Sr2LuPO6 (Fm-3m), R-3 starting geometry; PET-OMat-S+D3(BJ) (machine-learned potential); E − E(Fm-3m): 0.75 meV per atom
FeGa (Pm-3m), at the lattice parameters of FeAl; PBEsol+SOC; magnetization M: 0.34 μ_B/atom
BaHfBi2O8 (C2/m); r2SCAN meta-GGA (remark: doubtful); low-frequency dielectric constant: 19.6
Mg3GaN3 (P4/mmm); HISS; C11: 267.4 GPa; C12: 6.62 GPa; C13: 46.37 GPa; C33: 307.1 GPa; C44: -2.49 GPa
hafnon (hafnium silicate), external pressure of 10 GPa; GGA-PBEsol; lowest zone-center optical phonon frequency (negative if imaginary): 94.33 cm-1; mean phonon thermal conductivity κ_ph at a temperature of 300 K: 23.29 W/(m K); lattice thermal conductivity perpendicular to the c axis at 300 K: 23.47 W/(m K); lattice thermal conductivity κ_L along c at 300 K: 22.93 W/(m K); mean phonon thermal conductivity κ_ph at 300 K, excluding phonon-isotope scattering: 23.44 W/(m K) [lab value: HfSiO4 (I41/amd) at ambient pressure: thermal conductivity = 13.3 W/(m K) (polycrystal, 97.6% dense, 303 K, laser flash and hot disk), thermal conductivity = 11 W/(m K) (polycrystal, 295 K)]
TiPdAuIn (F-43m); HISS+SOC; N(E) within ~0.2 eV of E_F: 0.417 states/eV per atom; mean Fermi speed: 5.775 10⁵ m/s
CdP2 (cadmium diphosphide) (I4_122); GGA-PBEsol; lowest zone-center optical phonon frequency (negative if imaginary): 64.21 cm-1; mean phonon thermal conductivity κ_ph at a temperature of 300 K: 5.038 W/(m K); lattice thermal conductivity perpendicular to the c axis at 300 K: 4.091 W/(m K); lattice thermal conductivity κ_L along c at 300 K: 6.933 W/(m K); mean phonon thermal conductivity κ_ph at 300 K, excluding phonon-isotope scattering: 5.116 W/(m K) [lab value: CdP2 (P43212): thermal conductivity = 15 W/(m K) (single crystal, 300 K)]
Ge2As2Te5 (P-3m1), [11-20] axis strained uniaxially by -1.5%; r2SCAN+rVV10; ⟨ε_⊥⟩: 0.449 %
TaWN (P31m); MACE-MPA-0 (machine-learned potential) (remark: without LO-TO splitting); maximum zone-center phonon frequency (no LO-TO splitting): 446 cm-1
In7NP6 (R3m); r2SCAN meta-GGA; formation enthalpy: -0.25 eV/atom
CuC2N3 (Cmcm); DFT-LDA (remark: doubtful); hole eff. mass (directional harmonic avg.): 1.058 mₑ
InAl3N2P2 (Cm), on the lattice of InAl3N2As2; r2SCAN+SOC; N(E) within ~0.2 eV of E_F: 0.042 states/eV per atom